First-principles data

rhombohedral NbSe2 (space group R-3m, rhombohedral); HSE06+D3(BJ); V/N: 20.5 Å^3/atom [measured: NbSe2 (P-6m2): volume = 21.56 Å³/atom (diffraction)]
cubic Mg6TiO8 (space group Fm-3m, cubic), uniaxial [001] strain of +0.75%; rigid-ion Morse (force field); V/N: 10.4 Å^3/atom
monoclinic BaBi2O4 (space group C2/m, monoclinic), +2.4% biaxial strain parallel to (100); r2SCAN+D3(BJ); V/N: 19.8 Å^3/atom
orthorhombic HfSnO4 (space group Cmmm, orthorhombic), +0.5% biaxial strain parallel to (001); DFT (PBEsol); V/N: 12.4 Å^3/atom
tetragonal Sr5Bi2O2 (space group P4/mmm, tetragonal); r2SCAN0; V/N: 28.7 Å^3/atom
PdTl2F6 (space group Fm-3m); SevenNet-l3i5 (machine-learned potential); V/N: 17.9 Å^3/atom
tetragonal ZrTaPt (space group P4/nmm, tetragonal); EAM (force field) (remark: doubtful: it relaxed to a cell whose proportions differ from the given one's by over 8%); V/N: 19.2 Å^3/atom
Ga5PN3Sb (space group Imm2); r2SCAN meta-GGA; V/N: 15.8 Å^3/atom
LaHfRh2 (space group P4/mmm); HSE06 hybrid DFT; V/N: 19.8 Å^3/atom
trigonal In5AlP4Sb2 (space group P3m1, trigonal), uniaxial [1-100] strain of +0.75%; GAM; V/N: 29.0 Å^3/atom
monoclinic Ti2Zr2N3 (space group C2/m, monoclinic); DFT (PBEsol); V/N: 11.9 Å^3/atom
rhombohedral CdHg3Te4 (space group R3m, rhombohedral); Stillinger-Weber (force field); V/N: 33.8 Å^3/atom
Mo4CuPt3 (space group Amm2); HSE06 hybrid DFT; V/N: 14.6 Å^3/atom
InAlP2 (space group P-4m2), -3% biaxial strain in the (100) plane; DFT-LDA; V/N: 21.5 Å^3/atom
SrMoO4 (space group Cmcm); DFT-LDA; V/N: 15.4 Å^3/atom [measured: SrMoO4 (I41/a): volume = 14.64 Å³/atom (298 K, diffraction)]
trigonal LaLu2NO2 (space group P-3m1, trigonal); BEEF-vdW; V/N: 14.8 Å^3/atom
cubic NbRh2Cu (space group Fm-3m, cubic); SevenNet-l3i5 (machine-learned potential); V/N: 14.6 Å^3/atom
triclinic GaBr2Cl (space group P1, triclinic); r2SCAN+D3(BJ); V/N: 26.3 Å^3/atom
B2 AlCo; EAM (force field); V/N: 13.1 Å^3/atom
orthorhombic AgCu3Al4 (space group Cmmm, orthorhombic); DFT (PBEsol); V/N: 13.8 Å^3/atom
rocksalt ScN (space group Fm-3m, cubic); WC; V/N: 11.1 Å^3/atom [measured: volume = 11.46 Å³/atom (diffraction)]
tetragonal CsK2Br3 (space group I4/mmm, tetragonal); SevenNet-l3i5 (machine-learned potential); V/N: 42.8 Å^3/atom
hexagonal LaCo3Al2 (space group P6/mmm, hexagonal); DFT (PBEsol); V/N: 15.0 Å^3/atom
tetragonal Al4PSb3 (space group P-4m2, tetragonal); DFT (PBEsol); V/N: 26.7 Å^3/atom
CdI2-type SiS2 (space group P-3m1, trigonal), uniaxial [11-20] strain of +1%; PBEsol+D3(BJ); V/N: 17.0 Å^3/atom [measured: unstrained SiS2 (I-42d): volume = 21.34 Å³/atom (diffraction)]
rhombohedral LiHgSeI (space group R3m, rhombohedral); HSE06 hybrid DFT; V/N: 30.8 Å^3/atom
orthorhombic Hf3GeO8 (space group Pmmm, orthorhombic); BEEF-vdW; V/N: 12.1 Å^3/atom
tetragonal CuHg2GaS4 (space group I-4, tetragonal); r2SCAN meta-GGA; V/N: 22.0 Å^3/atom
hexagonal Y3CuSnS7 (space group P6_3, hexagonal), +3% biaxial strain parallel to (0001); r2SCAN meta-GGA; V/N: 21.8 Å^3/atom
trigonal Pd9Cd2In (space group P-3m1, trigonal); HSE12; V/N: 16.0 Å^3/atom
orthorhombic ScAl3N4 (space group Amm2, orthorhombic), -1% biaxial strain parallel to (010); PET-MAD-S 1.6 (machine-learned potential); V/N: 11.3 Å^3/atom
hexagonal BaRh2Ga3 (space group P6/mmm, hexagonal); HSE06 hybrid DFT; V/N: 19.3 Å^3/atom